ordered CsBa0.5Ca0.5Sb (Pccm) by r2SCAN+rVV10 => V/N 47.0 Å³ per atom
TiNb2Fe3C (I41/amd) by r2SCAN => V/N 13.3 Å³ per atom
HgSc2O4 (C2/m) by r2SCAN => V/N 14.2 Å³ per atom
Y3Cu3Sb4 (I-43d) by r2SCAN+rVV10 => V/N 21.6 Å³ per atom
MgOsSi2 (Cmcm) by r2SCAN => V/N 14.7 Å³ per atom
NiTiO3 (nickel titanate) (Imm2) by r2SCAN+U => V/N 10.6 Å³ per atom [measured: NiTiO3 (R-3): volume = 10.11 Å³/atom (diffraction)]
Na4Si2As2O3 (R32) by r2SCAN => V/N 18.3 Å³ per atom
MnAlSi (P4/nmm) by PBE => V/N 12.2 Å³ per atom
Zr4MoC5 (I4/m) by r2SCAN => V/N 12.4 Å³ per atom
MnF2 (manganese(II) fluoride) (P-31m) by r2SCAN => V/N 12.7 Å³ per atom [measured: MnF2 (P42/mnm): volume = 13.10 Å³/atom (diffraction)]
Cs2CoPdF6 (I4/mmm) by r2SCAN+rVV10 => V/N 15.5 Å³ per atom
ferroelectric α-K2ZnBr4 (P21) by PBE => V/N 36.0 Å³ per atom [measured: volume = 32.63 Å³/atom (144 K, diffraction)]